{"formula": "Ge3 O8 Ti1", "sg": "Cmmm", "case": "on the lattice of TiSi3O8", "xc": "PBE", "calculated smallest direct gap [eV]": 2.268}
{"formula": "TiPtSi2", "sg": "Pmmm", "xc": "PET-OMAD-S (machine-learned potential)", "remark": "doubtful: it relaxed to a cell whose proportions differ from the given one's by over 8%", "volume [Å³/atom]": 13.8}
{"formula": "Ca2 Na1 O10 Ta3", "sg": "P4/mmm", "xc": "optB86b-vdW", "calculated smallest direct gap [eV]": 2.577}
{"formula": "ordered MoS₁.₇₅Se₀.₂₅", "sg": "P3m1", "case": "at 1 GPa", "xc": "GFN1-xTB (tight binding)", "remark": "doubtful: it relaxed to a cell whose proportions differ from the given one's by over 8%", "calculated smallest direct gap [eV]": 0.802}
{"formula": "Cd1 O2 Sn1", "sg": "P4mm", "xc": "r2SCAN+rVV10", "lowest optical phonon at the zone centre (negative if imaginary) [cm⁻¹]": 117.5}
{"formula": "ordered Ge₀.₂₅Si₀.₇₅O₂", "sg": "Immm", "case": "+6.75% shear strain between [010] and [100]", "xc": "PBEsol", "calculated band gap [eV]": 3.77}
{"formula": "Al2 Cu2 S1 Se3", "sg": "C2", "xc": "PBEsol", "remark": "doubtful: it includes the strain energy of another functional's geometry", "formation energy [eV/atom]": -0.62}
{"formula": "Mo2 N4 Ta1 W1", "sg": "P3m1", "case": "-0.5% uniaxial strain along [0001]", "xc": "PET-OMat-S (machine-learned potential)", "volume [Å³/atom]": 10.3}
{"formula": "ordered W₀.₅Mo₀.₅S₂", "case": "ultrathin sheet, +1.5% uniaxial strain along a shortest lattice vector, other dimensions held", "xc": "PBE", "electron effective mass [m_e]": 0.38}
{"formula": "Cl1 Cs1 I1 Rb1", "sg": "R3m", "xc": "HSE06@PBE", "calculated smallest direct gap [eV]": 4.727}
{"formula": "B6 La1", "sg": "Pm3̄m", "case": "on the lattice of SrB6", "xc": "PW91", "density of states within about 0.2 eV of the Fermi level [states/eV per atom]": 0.137}
{"formula": "Al1 Zn1", "sg": "P6̄m2", "xc": "PBE", "volume [Å³/atom]": 16.2}
{"formula": "Sn5MgO6", "sg": "P4mm", "case": "+2.25% biaxial strain in the (001) plane", "xc": "LDA", "calculated band gap [eV]": 0.81}
{"formula": "WMoSe4", "sg": "P-6m2", "case": "+3% biaxial strain in the (0001) plane", "xc": "PBE+D3(BJ)", "calculated band gap [eV]": 0.60, "measured": "Mo0.5W0.5Se2 (monolayer, P63/mmc): optical gap = 1.65 eV (monolayer, 12 K, photoluminescence)"}
{"formula": "beta-HGaO₂", "xc": "PBE", "volume [Å³/atom]": 8.2, "measured": "HGaO2 (Pnma): volume = 8.22 Å³/atom (293 K, diffraction)"}
{"formula": "ordered GaP₀.₅As₀.₅", "sg": "P3m1", "case": "-1.5% biaxial strain in the (0001) plane", "xc": "PBEsol", "volume [Å³/atom]": 20.8}
{"formula": "Al2 Si2 Y1", "sg": "P3̄m1", "case": "+2.4% uniaxial strain along [1-100], other dimensions held", "xc": "PBE", "density of states within about 0.2 eV of the Fermi level [states/eV per atom]": 0.318, "energy relative to the unstrained cell [meV/atom]": 4.512, "uniaxial stress, positive in tension [GPa]": 2.953}
{"formula": "Ni1 Pd2 Rh1", "sg": "Pmm2", "xc": "PBEsol", "density [g/cm³]": 11.62, "mean distance to the nearest neighbour [Å]": 2.594, "lattice constant a [Å]": 2.682, "lattice constant b [Å]": 3.708, "lattice constant c [Å]": 5.383, "mean distance from the Rh site to its 12 nearest neighbours [Å]": 2.653}
{"formula": "ordered Cd₀.₅Hg₀.₅Se", "sg": "P4̄m2", "xc": "PBE0", "calculated band gap [eV]": 0.92}
{"formula": "ordered Ge₀.₇₅Si₀.₂₅O₂", "sg": "R3̄", "case": "+1.6% uniaxial strain along [1-100], other dimensions held", "xc": "rigid-ion Morse (force field)", "energy relative to the unstrained cell [meV/atom]": 2.998, "uniaxial stress, positive in tension [GPa]": 6.637}
{"formula": "Ga1 In1 P1 Sb1", "sg": "R3m", "case": "-1% biaxial strain in the (0001) plane", "xc": "B3LYP", "calculated band gap [eV]": 0.00}
{"formula": "TaNb3VN5", "sg": "R3m", "case": "at 2 GPa", "xc": "PBEsol", "density of states within about 0.2 eV of the Fermi level [states/eV per atom]": 0.524}
{"formula": "TiTaC", "sg": "R3m", "xc": "PBEsol", "calculated band gap [eV]": 0.00}
{"formula": "Ga2 La1 O6 Y1", "sg": "R32", "xc": "PBE", "lattice constant a [Å]": 5.546, "lattice constant c [Å]": 13.29, "density [g/cm³]": 6.519, "mean distance to the nearest neighbour [Å]": 2.061, "shortest distance from Ga to its first shell of neighbours [Å]": 1.989, "longest distance from Ga to its first shell of neighbours [Å]": 2.016}
{"formula": "Ag1 Mn1 Pb1 Pt1", "sg": "P4̄3m", "xc": "SCAN", "density of states within about 0.4 eV of the Fermi level [states/eV per atom]": 0.355, "spin polarisation near the Fermi level [%]": -21.03, "largest spin moment on one atom [μB]": 4.213}
{"formula": "α-GeTe", "sg": "R3m", "case": "+1.6% biaxial strain in the (0001) plane, other dimensions held", "xc": "PBEsol", "lowest optical phonon at the zone centre (negative if imaginary) [cm⁻¹]": 66.95}
{"formula": "Au1 In1", "sg": "P4/mmm", "case": "started as P4/mmm", "xc": "PBE", "elastic constant C13 [GPa]": 61.77, "elastic constant C33 [GPa]": 105.0, "elastic constant C44 [GPa]": 6.97, "Poisson's ratio (Hill average)": 0.450, "longitudinal speed of sound in a polycrystal [km/s]": 2.566, "transverse speed of sound in a polycrystal [km/s]": 0.776}
{"formula": "N4 Pb1 Si2", "sg": "I4̄2d", "xc": "GFN1-xTB (tight binding)", "volume [Å³/atom]": 12.5}
{"formula": "Pb7Si3", "sg": "R3m", "xc": "PBEsol", "volume [Å³/atom]": 33.2}
{"formula": "rocksalt LaS", "sg": "Fm3̄m", "xc": "MACE-MPA-0 (machine-learned potential)", "bulk modulus [GPa]": 81, "measured": "bulk modulus = 83 GPa (fcc)"}
{"formula": "Cd1 Ga4 O8 Zn1", "sg": "F4̄3m", "xc": "vdW-DF-cx", "remark": "doubtful", "hole mass (harmonic mean over directions) [m_e]": 1.927}
{"formula": "ordered NaBr₀.₇₅Cl₀.₂₅", "sg": "Pm3̄m", "xc": "GW (G0W0@PBE)", "calculated smallest direct gap [eV]": 7.027}